We ran DFT-LDA on trigonal CoNi2Ru (P3m1) and found that its density of states within about 0.2 eV of the Fermi level is 1.339 states/eV per atom, its mean Fermi velocity is 2.557 10⁵ m/s, its spin polarisation near the Fermi level is -33.81 % and its largest spin moment on one atom is 1.429 μB.

When orthorhombic FeCoPdNi (Pmmm) is calculated with revPBE, the density of states within about 0.2 eV of the Fermi level is 0.678 states/eV per atom, the mean Fermi velocity is 3.718 10⁵ m/s, the spin polarisation near the Fermi level is -55.50 % and the largest spin moment on one atom is 2.924 μB.

We ran DFT (PBEsol) on monoclinic HfCSe4 (C2/m) and found that its formation energy is -0.05 eV/atom.

When Hf2NbN3 (P-3m1) (+4.5% uniaxial strain along [0001]) is calculated with PET-OMAD-S (machine-learned potential), the energy relative to the unstrained cell is 17.69 meV/atom and the uniaxial stress, positive in tension is 9.811 GPa.

We ran DFT (PBEsol) on rhombohedral ordered Sc0.75In0.25N (R-3m) (+2.4% uniaxial strain along [1-100]) and found that its hole mass (harmonic mean over directions) is 0.393 m_e.

When rhombohedral ordered Hf0.8Zr0.2N (R-3m) (+3% biaxial strain in the (010) plane) is calculated with AM05, the volume is 12.0 Å³/atom.

When Ti2CrS2Se4 (P3m1) is calculated with rev-vdW-DF2, the density is 4.872 g/cm³, the mean distance to the nearest neighbour is 2.467 Å, the lattice constant a is 3.454 Å, the lattice constant c is 17.41 Å and the mean distance from the Cr site to its 6 nearest neighbours is 2.425 Å.

As measured, Ni2KSe2 (I4/mmm) has a band gap of 0 eV (metallic, no gap). We ran DFT (PBE) on ThCr2Si2-type Ni2KSe2 and found that its calculated band gap is 0.00 eV.

We ran GW (G₀W₀@PBE) on Al4Se3S (P3m1) and found that its calculated band gap is 2.03 eV.

We ran DFT (PBE) on orthorhombic ordered Ta0.5Nb0.5C (Pmm2) and found that its density of states within about 0.4 eV of the Fermi level is 0.765 states/eV per atom and its energy relative to the P-6m2 order with 25% unlike pairs is 0.373 meV/atom.

We ran DFT (r2SCAN) on C15 CsBi2 and found that its bulk modulus is 30 GPa.

When orthorhombic HfWSi4 (Amm2) is calculated with DFT (PBEsol), the density of states within about 0.2 eV of the Fermi level is 0.458 states/eV per atom.